DFT results

Task: estimate the DFT-PBE result for the tetragonal Al3CuIrNi(110) surface (space group P4mm) (8.4 Å film).
Answer: electronic DOS in a window of about ±0.2 eV centered on the Fermi energy 0.398 states/eV per atom

Q: What does DFT-r2SCAN give for the B2 cobalt aluminide(110) surface (8.0 Å film) (remark: doubtful: it includes the strain energy of another functional's geometry)?
A: The surface energy is 2.48 J/m2.

Q: What does WC give for the (001) surface of B20 RhSi (space group P213) (9.4 Å film) (remark: doubtful: it includes the strain energy of another functional's geometry)?
A: The surface energy is 1.65 J/m2.

Task: estimate the non-SCC DFTB+LJ (tight binding) result for the w-boron nitride(11-20) surface (8.9 Å film).
Answer: surface energy 1.48 J/m2

Q: What does DFT-PBEsol give for the (11-20) surface of InBP2 (space group R3m) (3.6 Å film)?
A: The E_vac − E_VBM is 5.40 eV.

Q: What does PET-OMAD-S (machine-learned potential) give for In3AlP4 (space group Amm2)?
A: The ΔEf is -0.28 eV per atom.

Q: What does DFT-r2SCAN give for P substituting for O in KBe2BO3F2 (space group R32) (1 in 12)?
A: The calculated max. energy gap near EF is 2.923 eV and the calculated energy gap between occupied and unoccupied states is 1.508 eV.
In the lab, undoped KBe2BO3F2 (R32) shows an optical gap of 9.7 eV (7 K, lowest).

Q: What does DFT-PBEsol give for the (110) facet of sphalerite (zinc sulfide) (3.8 Å film)?
A: The calculated smallest valence-to-conduction band gap at the same k-point is 2.842 eV.
Experiment gives bulk ZnS (sphalerite, F-43m) a band gap of 3.6 eV.

Q: What does PET-OMAD-S (machine-learned potential) give for tetragonal Br2Cl2CsRb3 (space group I4/mmm)?
A: The ΔEf is -1.91 eV per atom.

Q: What does DFT-r2SCAN give for triclinic Al4Mg5N8Zn (space group P1)?
A: The V/N is 11.0 Å³ per atom.

Task: estimate the DFT-PBE result for Au substituting for Pd in Pd (space group Fm-3m) (1 in 27).
Answer: cell parameter a 3.952 Å, average distance from the dopant site to its 12 nearest neighbors 2.806 Å and relative change in volume per atom 0.644 %

Task: estimate the HSE06@PBE result for monoclinic GeLi4O6Si (space group Cm).
Answer: calculated band gap 6.09 eV